First-principles data

PBEsol gives CsLiSe (space group P4/nmm, no. 129) a volume of 27.9 Å³/atom.
PBEsol gives Mg2ZnN2 (space group I4/mmm) a volume of 11.8 Å³/atom.
PBEsol gives Cs2KRbPt2C4 (space group Cm, no. 8) a volume of 26.6 Å³/atom.
r2SCAN gives MgMoNi2C (space group P4/mmm, no. 123) a volume of 12.2 Å³/atom.
LDA predicts that Ga3Al2AsP4 (space group Imm2, no. 44) has a volume of 20.6 Å³/atom.
AM05 gives Cs2PbClBr5 (space group I4mm) a volume of 35.4 Å³/atom.
HSE06+D3(BJ) gives SnZrS3Se (space group Cm, no. 8) a volume of 22.5 Å³/atom.
OFR2 gives SrRuHgH6 (space group R3m, no. 160) a volume of 11.1 Å³/atom.
r2SCAN gives TaNbN (space group P-3m1) a volume of 13.5 Å³/atom.
r2SCAN predicts that LaMn2AlGaB (space group P4mm) (remark: doubtful) has a volume of 16.8 Å³/atom.
HISS predicts that La3Y3InGa2Ge3 (space group C2, no. 5) (-1.5% biaxial strain in the (001) plane) has a volume of 25.6 Å³/atom.
HSE06+D3 gives gallium dibromide (space group C2/m, no. 12) a volume of 34.6 Å³/atom.
LC-ωPBE gives chalcopyrite zinc germanium arsenide (space group I-42d, no. 122) a volume of 21.5 Å³/atom. Experimentally, it has a volume of 22.40 Å³/atom (diffraction).
PBEsol gives TiTa2Nb3C3 (space group R3, no. 146) a volume of 13.5 Å³/atom.
Tersoff (force field) predicts that 2H-SiGe has a volume of 21.3 Å³/atom.
LDA predicts that ZrMg2Ga (space group I4/mmm) has a volume of 19.8 Å³/atom.